DFT results

When a (100)-oriented surface of tetragonal SnO2 (tin oxide) (P42/nmc) (t_film = 7.2 Å) is calculated with DFT (r2SCAN), the E_vac − E_VBM is 7.0 eV. In experiments on SnO2 (rutile, P42/mnm), the ionisation energy is 8.5 eV. We ran optB88-vdW on a freestanding sheet of tetragonal Bi2OS2 (P4/nmm) (1 monolayer) and found that its E_vac − E_VBM is 5.3 eV. When a (11-20)-oriented surface of rhombohedral MgS2 (magnesium sulfide) (R-3m) (t_film = 4.0 Å) is calculated with DFT-PBE, the E_vac − E_VBM is 5.7 eV. We ran DFT-PBE on a (100)-oriented surface of orthorhombic Sr4PdPb intermetallic (Pmn21) (t_film = 8.0 Å) and found that its E_vac − E_VBM is 2.7 eV. When a neutral missing Te atom in a sheet of WSeTe (36-atom supercell) is calculated with hybrid DFT (HSE06) (remark: doubtful), the E_vac − E_VBM is 5.3 eV. We ran DFT (r2SCAN) on a freestanding sheet of monoclinic ordered W0.5Mo0.5Se2 (C2/m) (1 monolayer) and found that its E_vac − E_VBM is 5.4 eV. We ran DFT-PBEsol on the (11-20) trigonal Mg2AsI surface (P3m1) (t_film = 6.2 Å) and found that its E_vac − E_VBM is 4.9 eV. When the (110) γ-CuBr surface (F-43m) (t_film = 3.9 Å) is calculated with revPBE+U, the E_vac − E_VBM is 5.0 eV. When the (100) orthorhombic Hg2ZnTeS2 surface (Imm2) (t_film = 6.4 Å) is calculated with DFT-PBE, the E_vac − E_VBM is 5.6 eV. When the (100) tetragonal BaCdSbF surface (P4/nmm) (t_film = 7.0 Å) is calculated with PBE+D3(BJ), the E_vac − E_VBM is 3.2 eV. We ran HSE06@PBE on the (100) orthorhombic ordered In0.6Al0.4As surface (Imm2) (t_film = 6.3 Å) and found that its E_vac − E_VBM is 5.5 eV. We ran LAK on a freestanding sheet of Cr2AsPS8 and found that its E_vac − E_VBM is 6.4 eV. We ran hybrid DFT (HSE06) on the (11-20) rhombohedral ordered AlAs0.8Sb0.2 surface (R3m) (t_film = 6.1 Å) (remark: doubtful: the step to a band edge, which was taken from another method's bands, may not hold here) and found that its E_vac − E_VBM is 5.5 eV. When the (001) surface of Ta3N5 (Cmcm) (15.4 Å film) is calculated with DFT-PBEsol, the E_vac − E_VBM is 4.8 eV. In experiments on Ta3N5 (orthorhombic, Cmcm), the ionisation energy is 6.2 eV (nanostructure, UPS). When a neutral missing Te atom (site 5 of 6) in a sheet of Bi3SbTe6 (20-atom supercell) is calculated with DFT-PBE (remark: doubtful), the E_vac − E_VBM is 4.7 eV. We ran DFT-PBEsol on the (001) α-cristobalite SiO2 surface (t_film = 8.6 Å) and found that its E_vac − E_VBM is 7.9 eV. Experimentally, SiO2 (amorphous) has an ionisation energy of 9.4 eV. When the (001) B1 NaBr surface (t_film = 12.1 Å) is calculated with DFT-PBE, the E_vac − E_VBM is 6.4 eV. When a (11-20)-oriented surface of rhombohedral PbCdSe2 (lead cadmium selenide) (R-3m) (t_film = 4.2 Å) is calculated with HSE06@PBE, the E_vac − E_VBM is 5.5 eV. We ran r²SCAN+D3(BJ) on a freestanding sheet of monoclinic W2SSe2Te (Cm) (2 layers thick) (remark: doubtful) and found that its E_vac − E_VBM is 4.2 eV. When the (11-20) trigonal Cd3S2Se surface (P3m1) (t_film = 4.3 Å) is calculated with hybrid DFT (HSE06), the E_vac − E_VBM is 6.5 eV. When the (100) tetragonal ordered In0.4Ga0.6As surface (I-4m2) (t_film = 8.2 Å) is calculated with DFT (r2SCAN), the E_vac − E_VBM is 5.1 eV. When the (11-20) rhombohedral ordered AlP0.5As0.5 surface (R3m) (t_film = 5.9 Å) is calculated with revPBE, the E_vac − E_VBM is 5.4 eV. We ran LDA+U on a freestanding sheet of rhombohedral GeCrTe3 (R-3) (1 monolayer) and found that its E_vac − E_VBM is 5.1 eV. When the (010) M'-type YTaO4 surface (t_film = 5.5 Å) is calculated with DFT-PBEsol, the E_vac − E_VBM is 7.5 eV.